Computed values

MoSb2 [Pnnm] by DFT-PBE => ΔHf 0.2 eV/atom
A-type Sc2O3 by MACE-MPA-0+D3(BJ) (machine-learned potential) => ΔHf -3.7 eV/atom [experimental value: Sc2O3 (Ia-3): formation enthalpy -1870 kJ/mol]
Bi1 Sb1 Se3 [C2/m, #12] by r2SCAN+rVV10 (remark: doubtful: it includes the strain energy of another functional's geometry) => ΔHf -0.3 eV/atom
RuPtMn2 intermetallic [F-43m, #216] by DFT-PBEsol (remark: not the ground state; doubtful) => ΔHf 0.3 eV/atom
InGaTe3 [P63/mmc] by DFT-PBEsol => ΔHf -0.1 eV/atom
Ga5 Ge1 Zn2 [P3m1, #156] by DFT-r2SCAN => ΔHf 0.1 eV/atom
zirconium tantalum titanium silicide (ZrTaTi2Si4) [Cmmm, #65] by PET-OMAD-S (machine-learned potential) => ΔHf -0.5 eV/atom
Al3 As1 N2 [P3m1, #156] by DFT-PBE => ΔHf -0.7 eV/atom
Ga7 N1 Sb6 [R3m, #160] by PET-OMat-S (machine-learned potential) => ΔHf 0.0 eV/atom
tantalum niobium carbide (TaNbC2) [Pmm2, #25] by DFT-r2SCAN => ΔHf -0.3 eV/atom
Pt1 S2 Se2 Zr1 [P2/m, #10] by DFT-r2SCAN (remark: doubtful: it includes the strain energy of another functional's geometry) => ΔHf -1.0 eV/atom
strontium hafnium ruthenium oxide (Sr2HfRuO6) [I4/m, #87] by DFT-PBEsol => ΔHf -2.6 eV/atom
Lu2 Ni1 S6 Si1 [P4/mmm, #123] by DFT-PBEsol => ΔHf -0.8 eV/atom
Na6NBi [P-6m2] by PET-MAD-S 1.6 (machine-learned potential) => ΔHf 0.0 eV/atom
HfNbCN [R3m] by SevenNet-l3i5 (machine-learned potential) => ΔHf -1.1 eV/atom
indium gallium oxide (InGa3O6) [R3, #146] by MACE-MPA-0 (machine-learned potential) => ΔHf -1.9 eV/atom
Co3Ag3Al2 [Fmmm] by DFT-r2SCAN (remark: doubtful: it includes the strain energy of another functional's geometry) => ΔHf 0.1 eV/atom
As1 Ga1 In1 Sb1 [R3m, #160] by DFT-PBE (remark: doubtful: it includes the strain energy of another functional's geometry) => ΔHf -0.1 eV/atom
Gd2GaSbO7 [Imma] by PBE+U => ΔHf -3.0 eV/atom
CaCu5-type YCu5 [P6/mmm, #191] by MACE-MPA-0 (machine-learned potential) => ΔHf -0.2 eV/atom
Ru2CuAl6 [C2/m] by DFT-r2SCAN (remark: doubtful: it includes the strain energy of another functional's geometry) => ΔHf -0.5 eV/atom
YAlN2 [C2/m] by PET-OMAD-S (machine-learned potential) => ΔHf -1.4 eV/atom
MgSn3 intermetallic [P63/mmc, #194] by PBE+D3 => ΔHf 0.0 eV/atom
palladium nickel silicide (PdNi3Si4) [Pm, #6] by DFT-PBEsol => ΔHf -0.6 eV/atom
B2 Ga1 N3 [Imm2, #44] by DFT (LDA) (remark: doubtful: it includes the strain energy of another functional's geometry) => ΔHf -1.1 eV/atom
tin silicide (SnSi5) [P3m1, #156] by DFT-r2SCAN => ΔHf 0.1 eV/atom
Ba2ZnBi2 intermetallic [Ibam, #72] by PBE+D3(BJ) => ΔHf -0.8 eV/atom
NiRu intermetallic [P4/mmm, #123] by DFT-PBEsol => ΔHf 0.2 eV/atom
Al1 Ga5 N5 P1 [P3m1, #156] by PET-OMAD-S (machine-learned potential) => ΔHf -0.6 eV/atom
ReMoO6 [Amm2] by revTPSS (remark: doubtful: it includes the strain energy of another functional's geometry) => ΔHf -1.5 eV/atom
hafnium titanium oxide (HfTiO4) [R-3m, #166] by DFT-PBE => ΔHf -3.1 eV/atom [experimental value: HfTiO4 (orthorhombic alpha-PbO2 type, disordered, Pbcn): formation enthalpy -2034 kJ/mol (powder, 298 K, oxide-melt solution calorimetry with tabulated oxide enthalpies)]
hafnium zirconium bromide (HfZrBr8) [P2, #3] by PBE+D3(BJ) => ΔHf -1.7 eV/atom